MACE-MPA-0 (machine-learned potential) run on NiPtCoFe₅ (space group P4/mmm, no. 123) finished: cell volume per atom = 12 Å^3/atom
MACE-MPA-0 (machine-learned potential) run on NbLaBa₂O₆ (space group C2/m, no. 12) finished: cell volume per atom = 17 Å^3/atom [observed: volume = 16.10 Å³/atom (diffraction)]
PBE+D3(BJ) run on ZrPtS2Se2 (space group P-3m1) finished: cell volume per atom = 21 Å^3/atom
DFT-PBE run on AlB₃N₄ (space group P4̄3m, no. 215), under uniaxial strain of +3% in the [111] direction finished: cell volume per atom = 7 Å^3/atom
DFT-PBEsol run on InAl3N4 (space group Cm), -1.5% uniaxial strain along [010] finished: cell volume per atom = 12 Å^3/atom
PET-MAD-S 1.6 (machine-learned potential) run on AlGa₂SbAs₂ (space group Cm, no. 8), -2% (001) biaxial strain finished: cell volume per atom = 24 Å^3/atom
MACE-MPA-0 (machine-learned potential) run on SnHfZn₂O₆ (space group R3, no. 146) finished: cell volume per atom = 12 Å^3/atom
DFT-PBE run on wurtzite AlSb (space group P6₃mc, no. 186) finished: cell volume per atom = 30 Å^3/atom [observed: AlSb (F-43m): volume = 28.86 Å³/atom (diffraction)]